First-principles data

MgZnHfO₄ in Cm, no. 8
functional: r2SCAN0
calculated minimum vertical band gap: 5.944 eV
median optical transition energy: 12.48 eV

C₆HF₂N₃O₆ in C2, no. 5, under 1.5 GPa
functional: rVV10
effective mass of electrons: 4.32 m₀

C₇H₅Br₂NO₂ in P-1, no. 2, under 3 GPa
functional: B3LYP
calculated band-gap energy: 3.96 eV

calcium orthostannate in Pbam, no. 55, (001) biaxial strain, ε = -1.5%
functional: rigid-ion Morse (force field)
volume per atom: 12.9 Å³ per atom
experimental value: unstrained Ca2SnO4 (Pbam): volume = 13.02 Å³/atom (diffraction)